First-principles data

When NbMn2 (P63/mmc) is calculated with hybrid DFT (HSE06) (remark: in its own antiferromagnetic order), the net magnetic moment μ is 0.00 μ_B/atom.
When GdSi (Pnma) is measured, the saturation moment per atom is 3.65 μB (single crystal, in a saturating field, 4.2 K, pulsed-field magnetization up to 40 T). We ran HSE06+D3 on GdSi (Pnma) (remark: in its own antiferromagnetic order) and found that its net magnetic moment μ is 0.00 μ_B/atom.